Calculated properties

## cubic WNbMo₂ in Fm3̄m, at the lattice parameters of TaNbMo₂
GGA-PBEsol results
remark: doubtful
electron-phonon coupling constant λ: 0.271

## CsCl-type RuAl, [110] axis strained uniaxially by +1.6%
GGA-PBEsol results
electron-phonon coupling constant λ: 0.376
electrons' mean free path at 300 K: 8.528 nm

## B2 ZrRu in Pm3̄m
r²SCAN results
electron-phonon coupling constant λ: 0.158
electrons' mean free path at 300 K: 35.29 nm

## cubic ZnIn₂ in Fm3̄m
GGA-PBEsol results
remark: doubtful
electron-phonon coupling constant λ: 0.548

## tetragonal Zr₂Ni in I4/mcm, [100] axis strained uniaxially by -1.2%
GGA-PBEsol results
electron-phonon coupling constant λ: 0.670
electrons' mean free path at 300 K: 2.274 nm

## 3R-CaSi₂ in R3̄m, +2.4% [112̄0] uniaxial strain, lateral dimensions fixed
GGA-PBEsol results
remark: doubtful: the k-mesh, or the interpolation on it, may be too coarse
electron-phonon coupling constant λ: 0.174

## cubic Pt₃Cu in Pm3̄m, at the lattice parameters of Au₃Cu
GGA-PBEsol results
electron-phonon coupling constant λ: 0.459
electrons' mean free path at 300 K: 7.015 nm

## cubic AuGa₂ in Fm3̄m, at the lattice parameters of AuAl₂
GGA-PBEsol results
electron-phonon coupling constant λ: 0.481
electrons' mean free path at 300 K: 12.71 nm
observed: unstrained AuGa2 (fluorite, Fm-3m): electron–phonon coupling constant = 0.442 (single crystal, by McMillan's formula, from measured Tc, assuming mu* = 0.1)

## orthorhombic W₂NiB₂ in Immm
GGA-PBEsol results
electron-phonon coupling constant λ: 0.268
electrons' mean free path at 300 K: 8.075 nm

## hcp Y, under biaxial strain of +0.75% in the (112̄0) plane
r²SCAN results
electron-phonon coupling constant λ: 0.715
electrons' mean free path at 300 K: 1.927 nm
observed: unstrained Y (α, P63/mmc): electron–phonon coupling constant = 0.3

## CrB-type CaSi
GGA-PBEsol results
electron-phonon coupling constant λ: 0.258
electrons' mean free path at 300 K: 8.567 nm

## L12 ScGa₃
r²SCAN results
remark: doubtful
electron-phonon coupling constant λ: 0.582
observed: electron–phonon coupling constant = 0.45 (by McMillan's formula, inverted McMillan formula from Tc and the Debye temperature)

## trigonal Al₃N₂P in P3m1
GGA-PBEsol results
remark: doubtful
electron-phonon coupling constant λ: 0.377

## CsCl-type PdCu, +3% biaxial strain parallel to (110), zero out-of-plane strain
GGA-PBEsol results
electron-phonon coupling constant λ: 0.138
electrons' mean free path at 300 K: 24.44 nm

## face-centered tetragonal In, +2.4% [100] uniaxial strain, lateral dimensions fixed
GGA-PBEsol results
electron-phonon coupling constant λ: 1.053
electrons' mean free path at 300 K: 8.196 nm
observed: unstrained In (I4/mmm): electron–phonon coupling constant = 0.805 (inversion of superconducting tunnelling spectra)

## fluorite-type PtAl₂ in Fm3̄m, +4.5% biaxial strain parallel to (110), zero out-of-plane strain
r²SCAN results
electron-phonon coupling constant λ: 0.489
electrons' mean free path at 300 K: 11.17 nm